Calculated properties

orthorhombic K2CoSe2 (Ibam); DFT (PBE) (remark: not the ground state); calculated electronic band gap 0.0 eV
Ba2RuNbO6 (P4/mmm), +1.6% biaxial strain in the (110) plane; DFT (PBE); calculated electronic band gap 0.0 eV
trigonal SnHf3O8 (P3m1); DFT (PBE); conduction-band effective mass 1.06 m_0
monoclinic ordered HfS1.2Se0.8 (Cm), (001) plane strained biaxially by -2%; HSE06@PBE; calculated electronic band gap 1.0 eV [experiment: unstrained HfS1.2Se0.8 (alloy, CdI2-type layered hexagonal, P-3m1): band gap 1.66 eV (300 K, optical absorption)]
rhombohedral ordered Cr2S1.5Se1.5 (R3), ε = +1.6% along [0001], all other strain components zero; DFT (PBE); net spin moment 0.0 μB/atom
MnAs2O4 (P42/mbc); DFT-LDA (remark: not the ground state); net spin moment 0.7 μB/atom
tetragonal Pb2SbTaO6 (P4/mmm), under 8 GPa; DFT (PBE); V/N 14 Å³ per atom
TaW (Cmmm); DFT-LDA; electronic density of states near the Fermi level (within about 0.2 eV) 0.670 states/eV per atom; Fermi velocity averaged over the Fermi surface 6.993 10⁵ m/s
TaNbSe5 (Cmcm); r2SCAN meta-GGA; longest Nb bond length in the first coordination shell 2.486 Å
orthorhombic ordered Mg0.5Zn0.5O (Pmn21); DFT (PBE) (remark: without LO-TO splitting); highest Γ-point phonon frequency 532 cm⁻¹
trigonal ordered Sn0.125Si0.375Ge0.5 (P3m1); PET-OMat-S (machine-learned potential); V/N 24 Å³ per atom
cubic ZrO2 (Fm-3m), at 10 GPa; DFT (PBE) (remark: without LO-TO splitting); highest Γ-point phonon frequency 582 cm⁻¹ [experiment: ZrO2 (monoclinic, P21/c) at ambient pressure: highest zone-centre phonon 757 cm⁻¹ (highest Raman-active mode, Raman spectroscopy)]
ZrTi3O8 (Immm), -1% biaxial strain in the (001) plane; r2SCAN meta-GGA; V/N 11 Å³ per atom
rhombohedral Sb2STe2 (R3m), (0001) plane strained biaxially by +1%; PET-MAD-S 1.6+D3(BJ) (machine-learned potential) (remark: without LO-TO splitting); highest Γ-point phonon frequency 231 cm⁻¹
monoclinic La2ScAlO6 (C2/m); r2SCAN meta-GGA; conduction-band effective mass 0.90 m_0
tetragonal InPb4Te5 (I4/mmm), under uniaxial strain of -3% in the [100] direction; r2SCAN meta-GGA; c-axis length 32.53 Å; ρ 7.797 g cm⁻³; average nearest-neighbour interatomic distance 3.212 Å; shortest Pb–neighbor distance in the first coordination shell 3.220 Å; longest Pb bond length in the first coordination shell 3.284 Å; average strain perpendicular to the loading direction 0.940 %
Co3NiSi8 (C2/m), -3.6% uniaxial strain along [001], other dimensions held; r²SCAN+rVV10; electronic density of states near the Fermi level (within about 0.4 eV) 0.238 states/eV per atom; ΔE vs. the undeformed cell 17.17 meV atom⁻¹; σ_uniaxial (tensile > 0) -12.85 GPa
monoclinic ordered PtPdGe0.5Si1.5 (Pm), (001) plane strained biaxially by +1%; PET-OMAD-S (machine-learned potential); V/N 15 Å³ per atom
AgCu2Al (F-43m); DFT (PBE); electronic density of states near the Fermi level (within about 0.2 eV) 0.272 states/eV per atom; Fermi velocity averaged over the Fermi surface 12.37 10⁵ m/s
ReSeS, nanosheet, in the unit cell of TaSeS; DFT (PBEsol) (remark: doubtful); work function Φ 3.9 eV
B2 IrAl (Pm-3m), at 2.5 GPa; SCAN; V/N 13 Å³ per atom
beta-SnF2 (P212121); HSE06@PBE; calculated direct gap Eg,dir 4.815 eV
tetragonal Cs6CoZnCl10 (I-42m), under 3 GPa; DFT (PBEsol); V/N 29 Å³ per atom
BaTiO3 (Amm2); RPBE; conduction-band effective mass 1.04 m_0 [experiment: BaTiO3 (phase not stated): electron mass 10 m_e (smallest effective mass, slightly oxygen-deficient)]
ScAlN2 (Pmmn); DFT (PBE); ρ 4.123 g cm⁻³; average nearest-neighbour interatomic distance 2.088 Å; a-axis length 3.025 Å; b lattice parameter 4.405 Å; c-axis length 6.042 Å; mean bond length between the Al site and its 6 nearest neighbours 2.111 Å
CPH6F, nanosheet; DFT (PBEsol) (remark: doubtful); ionization energy 6.8 eV
SrCaPt3O8 (R3m); DFT (PBEsol); conduction-band effective mass 1.50 m_0
MoTi2VO8 (Cmm2); revPBE (remark: doubtful: it includes the strain energy of another functional's geometry); formation enthalpy -2.5 eV/atom
Ta7NbC8 (C2/m), -1% biaxial strain in the (001) plane; DFT (PBE); longest Nb bond length in the first coordination shell 2.250 Å; perpendicular strain ε⊥ along the (001) normal 0.689 %
cubic Rb4Ca3CdCl12 (Im-3m), under uniaxial strain of +0.75% in the [001] direction; DFT (PBEsol); conduction-band effective mass 0.45 m_0
trigonal Cu2GeHfO4 (P-3m1); MACE-MPA-0 (machine-learned potential); formation enthalpy -1.6 eV/atom
Sr2MgMoO6 (I4/m), +2.4% uniaxial strain along [100]; PET-OMat-S (machine-learned potential) (remark: without LO-TO splitting); highest Γ-point phonon frequency 769 cm⁻¹